First-principles data

* GaInSb2 in P3m1, #156: r2SCAN lattice parameter a 4.477 Å, length of lattice vector c 7.397 Å
* zinc-blende GaP in F-43m, (110) surface, 11.5 Å film: PBEsol ionisation energy 5.30 eV [lab value: ionisation energy = 6.01 eV ((110) face)]
* AlB2N3(100) in I-4m2, #119, film thickness 8.1 Å: HSE06@PBE electron affinity (EA) 3.59 eV
* C2TiZr(110) in P4/mmm, #123, film thickness 6.8 Å: MACE-MPA-0 (machine-learned potential) specific surface energy 2.10 J/m²
* AlAs2CuLi2(11-20) in R3m, #160, film thickness 4.1 Å: PBEsol mean NN distance 2.432 Å, slab thickness d between the centres of the outermost atoms 2.745 Å, minimum distance between any two atoms 2.368 Å
* Cu3InO2(0001) in R-3m, #166, film thickness 9.7 Å: PBEsol mean NN distance 1.913 Å, slab thickness d between the centres of the outermost atoms 7.832 Å, minimum distance between any two atoms 1.809 Å
* AgAu, slab cut parallel to the (11-20) plane, approximately 7 Å thick, with Cu on the outermost Ag sites: PBE workfunction 4.83 eV
* GaInN2 in R3m, #160, neutral v_N (next to 1 Ga and 3 In), 28-atom supercell: PBEsol average nearest-neighbor outward relaxation at the defect site -0.084 Å, largest displacement of a host atom 0.176 Å
* FTeY(100) in P4/nmm, #129, film thickness 10.1 Å: LDA electron affinity (EA) 3.70 eV
* BiSb3 in Fm-3m, #225: PBEsol calculated VBM–CBM gap 0.00 eV
* Au3Pd in I4/mmm, #139, neutral v_Au (site 1 of 2), Au-rich limit, 32-atom supercell: r2SCAN (remark: doubtful: it includes the strain energy of another functional's geometry) E_f 0.70 eV
* Sb2SeTe2 in Pm, sheet, 1 layer: HSE06@PBE (remark: doubtful) ionisation energy 5.26 eV